rev-vdW-DF2 predicts that orthorhombic Cr₂OTeBr₂ in Pmm2 has a net magnetization of 1.1 Bohr magnetons per atom.
optB88-vdW predicts that tetragonal MnCoNi₆ in P4/mmm (+1.6% biaxial strain parallel to (001), zero out-of-plane strain) (remark: doubtful: it includes the strain energy of another functional's geometry) has a strain-induced change in total energy of -9.781 meV atom⁻¹.
PET-MAD-S 1.6 (machine-learned potential) gives shandite-type Ni₃Sn₂S₂ in R3̄m (+3% isotropic strain within the (112̄0) plane) a volume of 17 Å^3/atom. Experimentally, unstrained Ni3Sn2S2 (R-3m) has a volume of 16.25 Å³/atom (diffraction).
vdW-DF2 gives monoclinic Sb₂I₂F₁₁ in C2 a formation energy from the elements of -1.9 eV/atom.